* Cu2PbO2 (space group C2/c, #15): HSE06 calculated smallest direct gap 1.750 eV; vs lab value: band gap 1.7 eV (powder, optical measurement)
* B1 aluminum nitride, (111) plane strained biaxially by -1.5%: PBEsol volume 8.1 Å³/atom; vs lab value: unstrained AlN (P63mc): volume 10.43 Å³/atom (diffraction)
* NbCuAg (space group P6_3/mmc, #194): r2SCAN lattice constant a 4.488 Å, lattice constant c 5.267 Å, density 9.555 g/cm³, mean distance to the nearest neighbour 2.605 Å
* Zn6Se2TeS3 (space group P1, #1): PBEsol longitudinal speed of sound in a polycrystal 4.670 km/s, transverse speed of sound in a polycrystal 2.476 km/s, elastic Debye temperature 296.0 K
* calcium gallate (space group Cmcm, #63): r2SCAN calculated smallest direct gap 3.316 eV
* HfTa2W3C6 (space group P4/mmm): optPBE-vdW volume 11.1 Å³/atom
* InGeSb (space group P2_13, #198): PBEsol formation energy 0.20 eV/atom
* Ba4SeTe3 (space group Cmmm, #65), (001) plane strained biaxially by +1.6%: PBEsol lowest optical phonon at the zone centre (negative if imaginary) 42.57 cm⁻¹, mean electronic relative permittivity 6.027, long-wavelength refractive index (mean over directions) 2.455
* KLaS2 (space group P63/mmc): r2SCAN+D3(BJ)-ATM volume 28.8 Å³/atom; vs lab value: KLaS2 (R-3m): volume 28.79 Å³/atom (300 K, diffraction)
* Pt8Pd (space group I4/mmm, #139): PET-OMat-S (machine-learned potential) lowest optical phonon at the zone centre (negative if imaginary) 93.61 cm⁻¹
* YNi4Sn (space group Cmmm, #65): SCAN+rVV10 formation energy -0.40 eV/atom
* CaFeCoSi2 (space group I-4m2, #119): PET-OMat-S (machine-learned potential) highest zone-centre vibration of the computed cell 406.9 cm⁻¹, energy of mixing from CaFe2Si2 and CaCo2Si2 in the I4/mmm structure -11.68 meV/atom
* Cs2PdS2 (space group Immm, #71): r2SCAN+D3(BJ)-ATM lowest optical phonon at the zone centre (negative if imaginary) 47.13 cm⁻¹, mean electronic relative permittivity 5.434, long-wavelength refractive index (mean over directions) 2.331
* Ta2Sn (space group I4/mmm, #139): PET-OMAD-S (machine-learned potential) (remark: without LO-TO splitting) highest zone-center phonon frequency 191 cm-1
* Hf2SnSTeSe4 (space group P1, #1): rVV10 density of states within about 0.4 eV of the Fermi level 0.366 states/eV per atom, energy of mixing from Hf2SnSSe5 and Hf2SnSTe5 in the Cm structure -0.862 meV/atom
* famatinite Cu3SbS4 (space group I-42m), -2% uniaxial strain along [100]: HSE06 (remark: doubtful) calculated smallest direct gap 0.777 eV; vs lab value: unstrained Cu3SbS4 (famatinite, I-42m): band gap 0.74 eV (298 K)